Calculated properties

* BaLi2MnO8V2 (space group P-3, no. 147), neutral vacant oxygen site (4-fold site), 42-atom cell: EV93 net spin magnetic moment per cell 15 μB, highest spin moment of any atom 4.403 μB
* AlAsIn3P3 (space group R3m, no. 160), selenium substitutional on arsenic (next to 4 In), 1 in 6: r2SCAN+D3(BJ) substitutional energy 0.5 eV
* Al2GaInN4 (space group I-4, no. 82): r2SCANh (remark: doubtful: it includes the strain energy of another functional's geometry) excess enthalpy over a mechanical mixture of I-42m In3GaN4 and I-42m Al3GaN4 21.9 meV atom⁻¹
* Al2C4TaTi (010) surface (space group C2/m, no. 12), 4.6 Å film: LDA density of states within about 0.2 eV of the Fermi energy 0.512 states/eV per atom
* Al2AuCu3 (001) surface (space group I41/amd, no. 141), 17.2 Å film: r2SCAN+rVV10 workfunction 4.7 eV
* C2NbTa2W (11-20) surface (space group P3m1, no. 156), 9.3 Å film: vdW-DF3-opt2 workfunction 4.0 eV
* wurtzite-derived Mg2N3P, antimony substitutional on magnesium, 25% Sb: vdW-DF2 (remark: doubtful) calculated width of the largest electronic gap close to EF 0.520 eV; vs measured: undoped Mg2N3P (Cmc21): band gap = 5.0 eV (powder, diffuse reflectance)
* Pd7Ti (space group Fm-3m, no. 225), neutral vacant titanium site, 32-atom cell: r²SCAN density of states within about 0.4 eV of the Fermi energy 1.076 states/eV per atom
* palmierite-type Ba3Nb2O8 (space group R-3m, no. 166), hydrogen substitutional on oxygen (2-fold site), 1 in 16: LDA calculated width of the largest electronic gap close to EF 3.843 eV, calculated HOMO-LUMO gap 0.000 eV
* TiFeCuAl (space group F-43m), (110) surface, 12.4 Å film: LDA workfunction 4.5 eV
* CdCu2S3SiTe (space group Cm, no. 8), arsenic substitutional on sulfur (site 1 of 2), 1 in 12: PBEsol substitutional energy 1.5 eV
* Al2Au8Zn (space group P-1, no. 2): HSE06 (remark: doubtful: it includes the strain energy of another functional's geometry) enthalpy of formation -0.2 eV atom⁻¹
* Sc2In3 (space group P4/m), (110) surface, 10.0 Å film: PBEsol density of states within about 0.2 eV of the Fermi energy 0.844 states/eV per atom
* CrInO8ScW (space group P3m1, no. 156): SCAN median of the energy distribution of optical transitions 6.417 eV
* Cu2CdSiS4 (space group Pmn21), Ge substituting for Si, 1 in 4: PBEsol substitutional energy 0.9 eV
* Cd3SSeTe (space group Cc, no. 9): PET-OMat-S (machine-learned potential) average volume per atom 31 Å³/atom
* Mg2VI6 (space group C2/m), sheet, 2 layers: rVV10 cleaving energy 0.3 J/m^2
* V2W5, (001) film, about 14 Å thick ({310} on the underlying cubic axes): SCAN+rVV10 workfunction 4.0 eV
* CoTi2Zn (110) surface (space group P4/mmm, no. 123), 10.6 Å film: SOGGA workfunction 4.2 eV
* Al2As5GaIn2 (space group C2, no. 5): r2SCAN-L (remark: doubtful: it includes the strain energy of another functional's geometry) enthalpy of formation -0.5 eV atom⁻¹
* GeP (germanium phosphide) (space group R3m, no. 160), 2D sheet, 2 layers: rVV10 cleaving energy 0.4 J/m^2
* Cu2GaInS4 (space group I-42m, no. 121): HSE06 calculated width of the largest electronic gap close to EF 1.477 eV, calculated HOMO-LUMO gap 1.477 eV
* F6MoNaTl2 (space group Fm-3m, no. 225), germanium substitutional on thallium, 1 in 8: r²SCAN (remark: doubtful: the moment doesn't fit the electron count, so bands are partly filled on this k-mesh) net spin magnetic moment per cell 12.11 μB, highest spin moment of any atom 2.556 μB
* Ni3Si (trinickel silicide) (space group Pm-3m, no. 221): vdW-DF3-opt2 density of states within about 0.4 eV of the Fermi energy 0.626 states/eV per atom